According to r2SCAN, MgCu2-type Fe2Sc has a max. atomic moment of 2.46 μ_B, a magnetization of 0.89 T, an absolute DOS spin polarization at EF of 30 % and a FM stabilisation energy against the most favourable competing order of 151 meV per magnetic atom. In experiments on Fe2Sc (P63/mmc), the net moment is 0.967 μB/atom (at 4.2 K, by magnetometry).
At the r2SCAN level, ordered Hf0.5Ti0.5N (space group P6_3/mmc, no. 194) shows a formation energy from the elements of -1.9 eV atom⁻¹.
According to r2SCAN, orthorhombic perovskite SnCdO3 has a largest principal value of the r2SCAN BTE lattice thermal conductivity tensor at room temperature of 4.40 W m⁻¹ K⁻¹.
At the HSE06 level, W2ZnCuO8 (space group P1, no. 1) shows a computed minimum vertical gap between the valence and conduction bands of 3.71 eV and a computed Eg^SOC of 3.58 eV.
At the DD-RSH-CAM with spin-orbit coupling level, ZnCd2MgSe4 (space group I-4, no. 82) shows a computed smallest vertical gap relative to the band gap Eg, both from DD-RSH-CAM of 0.00 eV.
According to HSE06, Bi2PdO4 (space group P4/ncc) has a computed energy gap of 1.5 eV.
According to r2SCAN, the (001) surface of Cd3MnTe4 (space group I-42m) has a surface energy σ of 0.4 J/m^2.
According to linear response in r2SCAN, Y2PS (space group R-3m, no. 166) (spin-orbit: if heavy) has an electron-phonon coupling strength of 0.29.